Calculated properties

With DFT (PBEsol), we obtain for Ba3Bi2 (space group P-3m1) a formation energy of -0.9 eV per atom.

Calculations on AlIn2Sc4N7 (space group R3m) with DFT (PBEsol) yield an electron effective mass of 0.47 electron masses.

Calculations on NaCsH2 (space group R3m) with mBEEF (remark: doubtful) yield a hole mass (harmonic mean over directions) of 1.107 m_e.

Calculations on ZnRhCuTa (space group I-4m2) with r2SCAN meta-GGA yield a formation energy of -0.2 eV per atom.

In the lab, Sb2O5 (phase not stated) shows a static permittivity of 20 (anodic passive film on the metal). With r2SCAN meta-GGA, we obtain for antimony pentoxide (space group Fdd2) a static dielectric constant of 9.

Calculations on MgCu2SiSe2Te2 (space group Fmm2) with HSE06 hybrid DFT yield a volume of 25 Å³ per atom.

With HSE06 hybrid DFT, we obtain for Sr4PtPd (space group C2/m) a volume of 40 Å³ per atom.

Calculations on Cd4MgHgSe5Te (space group Cm) with HSE06 hybrid DFT yield a calculated smallest direct gap of 1.284 eV.

With HSE06 hybrid DFT, we obtain for Ga3In2AsSb4 (space group Imm2) (remark: doubtful: the gap is so narrow that the bands may be inverted) a hole mass (harmonic mean over directions) of 0.052 m_e.

With DFT (PBEsol), we obtain for Al3PAsSb (space group P3m1) (remark: doubtful: the gap is so narrow that the bands may be inverted) a hole mass (harmonic mean over directions) of 0.284 m_e.

With AIREBO (force field), we obtain for cubic diamond (carbon) (uniaxially strained by -2.4% along [111]) an energy relative to the unstrained cell of 15.75 meV/atom and a uniaxial stress, positive in tension of -38.59 GPa.

With HSE06 hybrid DFT, we obtain for TaLi7O6 (space group R3) a calculated band gap of 6.1 eV.

When unstrained La2O3 (Ia-3) is measured, the volume is 18.62 Å³/atom (diffraction). With r2SCAN meta-GGA, we obtain for hexagonal lanthanum oxide (uniaxially strained by +3% along [11-20]) a volume of 17 Å³ per atom.

Calculations on ZnAgPd2 (space group P4/mmm) (lattice parameters set to Au2AgZn values) with HSE06 hybrid DFT yield a density of states within about 0.2 eV of the Fermi level of 0.206 states/eV per atom.

Calculations on ScNa2CsCl6 (space group R3) with HISS yield a bulk modulus of 15 GPa.

With DFT (PBEsol), we obtain for AuPO4 (space group I-4) a volume of 12 Å³ per atom.

With DFT-LDA, we obtain for CdNaKS2 (space group I-4m2) a volume of 23 Å³ per atom.

Measurements on AlN (wurtzite, P63mc) at ambient pressure find a band gap of 6.28 eV (300 K). Calculations on aluminum nitride (space group Fm-3m) (at 20 GPa) with AM05 yield a calculated band gap of 5.0 eV.

Calculations on CdZn3Se2STe (space group Cm) with r2SCAN meta-GGA yield a volume of 25 Å³ per atom.

With r2SCAN meta-GGA, we obtain for CaBa2SeO6 (space group Fm-3m) a bulk modulus of 125 GPa.

With DFT (PBEsol), we obtain for Ba2Cu3S5 (space group Cmmm) (+3% biaxial strain in the (001) plane) a calculated band gap of 0.0 eV.

With DFT-LDA, we obtain for TlLiNa2I4 (space group Cmmm) ((010) biaxial strain, ε = -1%) a static dielectric constant of 12.

Calculations on SnPb3MgS5 (space group R3m) with r2SCAN meta-GGA yield a lowest optical phonon at the zone centre (negative if imaginary) of 30.88 cm⁻¹.

Calculations on TiSiO4 (space group F-43m) with rigid-ion Morse (force field) yield a shear modulus (Hill average) of 34.39 GPa, a Young's modulus (Hill average) of 93.32 GPa, an elastic constant C11 of 132.7 GPa, an elastic constant C12 of 96.51 GPa, an elastic constant C44 of 52.79 GPa and a Poisson's ratio (Hill average) of 0.357.